How well do first-principles methods describe C6H17Cl3GeO2P2 (P-1)?

### Volume
| source | value | notes |
|---|---|---|
| expt. | 11.81 Å³/atom | 120 K, diffraction |
| r²SCAN+rVV10 | 11.43 Å³/atom | calculated |